At the LDA level, FeCoB2 [Pmc21] shows a magnetic moment of 0.26 μB per atom. According to PBE+D3(BJ), an atomically thin sheet of monoclinic I2NbO [C2] (1L nanosheet) has an ionization energy of 5.24 eV. At the PET-MAD-S 1.6 (machine-learned potential) level, orthorhombic C3HfNbTa [Imm2] shows a mean atomic volume of 11.5 Å³ per atom. According to LDA, tetragonal BiCuOSe(100) surface [P4/nmm] (thickness t = 7.8 Å) (remark: doubtful: it includes the strain energy of another functional's geometry) has a surface energy of 0.58 J/m^2. At the WC level, cubic F2Sr(111) surface [Fm-3m] (thickness t = 10.0 Å) shows an ionization energy of 7.42 eV. When F2Sr (Fm-3m) is measured, the ionisation energy is 10.96 eV (printed as work function, Fermi energy plus half the gap). According to PBE, cubic C3NZr4 [Pm-3m] has a ρ_calc of 6.720 g/cm^3, a ⟨dNN⟩ of 2.340 angstrom, an a-axis length of 4.680 angstrom, an avg. distance from N to its 6 NNs of 2.340 angstrom and an avg. distance from C to its 6 NNs of 2.340 angstrom. At the PBE level, cubic FeO6RuSr2 [Fm-3m] (remark: not the ground state) shows an a-axis length of 7.888 angstrom. At the r2SCAN level, rhombohedral CGe4Si5(11-20) surface [R3m] (thickness t = 5.6 Å) shows a near-Fermi-level density of states (DOS, window half-width ≈ 0.2 eV) of 0.304 states/eV per atom. At the PBEsol level, a neutral C vacancy in 3C-SiC [F-43m] (54-atom cell) shows an average outward displacement of the defect's nearest neighbors of 0.023 angstrom and a maximum displacement of a host atom from its unrelaxed position of 0.023 angstrom. According to PBEsol, the (100) surface of rutile TiO2 [P42/mnm] (11.5 Å film) has an ionization energy of 7.64 eV. As measured, TiO2 (P42/mnm) has an ionisation energy of 7.36 eV (single crystal, (001) face, photoelectron spectroscopy). At the PBEsol level, L10 FePt(110) surface [P4/mmm] (thickness t = 5.7 Å) shows a near-Fermi-level density of states (DOS, window half-width ≈ 0.2 eV) of 1.014 states/eV per atom and a highest spin magnetic moment among all atomic sites of 3.140 μ_B. According to PBE, orthorhombic GeMoSi(010) surface [Cmmm] (thickness t = 12.1 Å) has a surface energy of 1.65 J/m^2. According to r2SCAN, the (100) surface of ZrTiSi2 [Pmn21] (7.4 Å film) has an E_vac − EF of 3.71 eV. According to MACE-MPA-0 (machine-learned potential), the (001) surface of KAgSiO3 [C2/c] (10.0 Å film) has a surface energy of -0.26 J/m^2. According to PBEsol, C at the N position (site 3 of 3) in orthorhombic Hf3N5Ti2 [Immm] (20% C substitution) has a near-Fermi-level density of states (DOS, window half-width ≈ 0.4 eV) of 0.347 states/eV per atom. According to PBE+D3(BJ), monoclinic S3SeW2 [Cm] has a ρ_calc of 8.351 g/cm^3, a ⟨dNN⟩ of 2.426 angstrom, an a-axis length of 12.40 angstrom, a length of lattice vector b of 3.188 angstrom, a cell parameter along the c axis of 5.517 angstrom and a conventional-cell β of 98.39 degrees.